DFT results

With MS-B86bl, we obtain for chalcopyrite MgSiP₂ (-4.5% uniaxial strain along [110], other dimensions held) a hole mass (harmonic mean over directions) of 0.414 m_e.
Calculations on SrN₆ in P2₁/m with revM11 yield a calculated smallest direct gap of 10.35 eV and a median energy of the optical transitions of 12.68 eV.
Calculations on Zn₆AgSc in Cmmm (Cmmm order) with SG4 (remark: doubtful: it includes the strain energy of another functional's geometry) yield an energy relative to the P4/mmm order of 46.46 meV/atom.
Calculations on Ni3Si4 in C2/m (-1.2% biaxial strain in the (010) plane) with DFT-r2SCAN yield a lattice constant a of 10.65 Å, a lattice constant b of 3.649 Å, a lattice constant c of 4.577 Å, a density of 5.559 g/cm³, a mean distance to the nearest neighbour of 2.290 Å and a shortest distance from Ni to its first shell of neighbours of 2.255 Å.
With DFT-PBEsol, we obtain for Sn₃GeSi₈ in Cm a volume of 25.1 Å³/atom.
With GLLB-SC, we obtain for PbTlI₂Br in Pmmm a mean electron effective mass of 0.64 m_e.
With TASK, we obtain for Te₂I in C2/m a calculated smallest direct gap of 1.014 eV.
Calculations on W3Si5C8 in P3m1 with HSEsol yield a calculated band gap of 0.00 eV.
With HSE06+BSE, we obtain for C10H10O4Se2 in P-1 a binding energy of the lowest direct exciton of 1.244 eV, an energy of the lowest bright exciton of 3.030 eV and a refractive index at 589 nm with excitons of 2.002.
With DFT-HSE06, we obtain for Pb2Cd4Se3Te3 in Cm (at 4.5 GPa) a mean electron effective mass of 0.31 m_e.
With DFT-HSE06, we obtain for LuGa2Al4P7 in Imm2 (at 2 GPa) a calculated smallest direct gap of 1.966 eV.
Calculations on Ag₇Si₂ in P-3m1 with WC yield a density of states within about 0.2 eV of the Fermi level of 0.260 states/eV per atom.
Calculations on Cu₂Co in I4/mmm with DFT-r2SCAN yield a net magnetic moment of 0.58 μB/atom.
Calculations on MnP-type VS with CHGNet 0.3.0 (machine-learned potential) yield a volume of 13.5 Å³/atom. As measured, it has a volume of 14.11 Å³/atom (diffraction).
With DFT-r2SCAN, we obtain for W₅Ti in C2/m a density of 16.91 g/cm³, a mean distance to the nearest neighbour of 2.724 Å, a lattice constant a of 10.03 Å, a lattice constant b of 3.161 Å, a lattice constant c of 6.320 Å and a β of the conventional cell of 108.5 °.
With r2SCAN+D3(BJ), we obtain for GeBiSe in C2/m a formation energy of -0.08 eV/atom.
Calculations on Ir₂CaBaO₈ in C2 with SOGGA yield a density of states within about 0.4 eV of the Fermi level of 0.596 states/eV per atom, a spin polarisation near the Fermi level of 41.26 % and a largest spin moment on one atom of 0.492 μB.
Calculations on SnPt2S2Se4 in P3m1 with rev-vdW-DF2 yield a density of states within about 0.2 eV of the Fermi level of 0.139 states/eV per atom.
With DFT-r2SCAN, we obtain for Mg₄Hg₃CdS₂Se₆ in Cm (-1% uniaxial strain along [010]) a calculated band gap of 0.67 eV.
With DFT-PBEsol, we obtain for CuNi₂Zr in I4/mmm (on the lattice of ZrPd2Cu) a net magnetic moment of 0.00 μB/atom.
With DFT-r2SCAN, we obtain for V₂SrO₆ in P-31m a volume of 12.8 Å³/atom. Experimentally, V2SrO6 (Pnma) has a volume of 12.49 Å³/atom (diffraction).
Calculations on GaEr₃O in Pm-3m with PBEsol+SOC yield a density of states within about 0.2 eV of the Fermi level of 3.448 states/eV per atom, a largest spin moment on one atom of 2.282 μB and a largest orbital moment on one atom, in size of 3.488 μB.
With DFT-PBEsol, we obtain for chalcopyrite MgSiAs₂ in I-42d (+1.5% shear strain between [100] and [001]) a calculated smallest direct gap of 1.047 eV. In the lab, unstrained MgSiAs2 (I-42d) shows a band gap of 1.83 eV.
Calculations on ZrMn6GaSn5 in P-6m2 with DFT-HSE06 yield a net magnetic moment of 1.77 μB/atom.
Calculations on Co₃Fe₅ in I4/mmm with SCAN+rVV10 yield a net magnetic moment of 2.37 μB/atom.
Calculations on C₃H₃FN₂O₃ in P2₁/m with rVV10 yield a bulk modulus of 12 GPa.
With MS-B86bl, we obtain for ZnPb₃S₄ in P4/mmm a calculated smallest direct gap of 0.517 eV.
Calculations on NiAlO₃ in R3c with PBEsol+SOC yield a density of states within about 0.2 eV of the Fermi level of 0.247 states/eV per atom, a largest spin moment on one atom of 0.731 μB and a largest orbital moment on one atom, in size of 0.039 μB.
With DFT-r2SCAN, we obtain for Ag2InBS4 in I-4 a volume of 20.2 Å³/atom.
Calculations on HfCu₂Cs₂Se₄ in P2 (C222 order with 50% unlike pairs) with WC (remark: doubtful: it includes the strain energy of another functional's geometry) yield an energy relative to the C222 order with 100% unlike pairs of 39.78 meV/atom.
With DFT-PBEsol, we obtain for rhombohedral perovskite GaLaO₃ (+1.8% shear strain between [0001] and [1-100]) a mean electron effective mass of 0.48 m_e.
Calculations on MoTiS₂Te₂ in P-6m2 with DFT (LDA) yield a volume of 20.2 Å³/atom.